Simulation summary

Os (P63/mmc)
functional: DFT (PBEsol)
300 K lattice-scattering resistivity in the basal plane: 8.053 μΩ cm
ρ_c (phonon-limited, 300 K): 5.391 μΩ cm
electron-phonon coupling constant λ: 0.412
electron mean free path at room temperature: 8.679 nm
observed: resistivity 9.5 μΩ cm (hexagonal, 298 K), resistivity 8.1 μΩ cm (polycrystal, 273 K, handbook value), electron–phonon coupling constant 0.39 (empirical, from tunnelling, Tc and specific heat)

NiRhAl2 (P4/mmm)
functional: DFT (PBE)
remark: without LO-TO splitting
highest phonon wavenumber at q = 0 (without LO–TO splitting): 385 1/cm